Calculated properties

HSEsol run on InScCu2O2Te2 [P4mm] finished: calculated band gap = 0.00 eV
PET-MAD-S 1.6+D3(BJ) (machine-learned potential) run on tetragonal Al₂PAs [P4̄m2], under an applied pressure of 4 GPa finished: volume = 20.4 Å³/atom
PBEsol run on trigonal HfV₃Si₂C₂ [P3m1] (remark: without LO-TO splitting) finished: highest zone-center phonon = 664 cm-1
PBEsol run on tetragonal SrCuO₂, +2.4% axial strain in the [110] direction finished: volume = 13.1 Å³/atom
r²SCAN run on K5H4F [R-3m], +1.2% shear strain between [0001] and [11-20] (remark: without LO-TO splitting) finished: highest zone-center phonon = 811 cm-1
PBEsol run on tetragonal Rb₂CdF₂Br₂ [I4/mmm] finished: static dielectric constant = 7.4
HSE06 run on orthorhombic yttrium orthoaluminate [Imma], -3% axial strain in the [100] direction finished: calculated band gap = 5.98 eV
r²SCAN run on trigonal terbium oxysulfide [P3̄m1] finished: density of states within about 0.2 eV of the Fermi level = 2.510 states/eV per atom, spin polarisation near the Fermi level = -100 %, largest spin moment on one atom = 5.911 μB [lab value: ordered moment 7.2 μB (single crystal, for Tb, 4.2 K, single-crystal neutron diffraction)]
r²SCAN run on orthorhombic Ba₆Sr₂MgCa₃ [Imm2] finished: volume = 52.7 Å³/atom
r²SCAN run on tetragonal Rb₂KPdF₆ [I4/m] finished: lattice constant a = 6.161 Å, lattice constant c = 9.437 Å, density = 3.990 g/cm³, mean distance to the nearest neighbour = 2.250 Å, mean distance from F to its nearest neighbour = 2.039 Å [lab value: Rb2KPdF6 (tetragonal, I4/mmm): density 4.05 g/cm³ (298 K)]
HSE06 run on cubic manganese hexafluorozirconate finished: calculated band gap = 5.74 eV
HSE06 run on ScAl2Si [I4/mmm] finished: elastic constant C13 = 31.62 GPa, elastic constant C33 = 180.6 GPa, elastic constant C44 = 81.35 GPa, Poisson's ratio (Hill average) = 0.189, longitudinal speed of sound in a polycrystal = 7.886 km/s, transverse speed of sound in a polycrystal = 4.883 km/s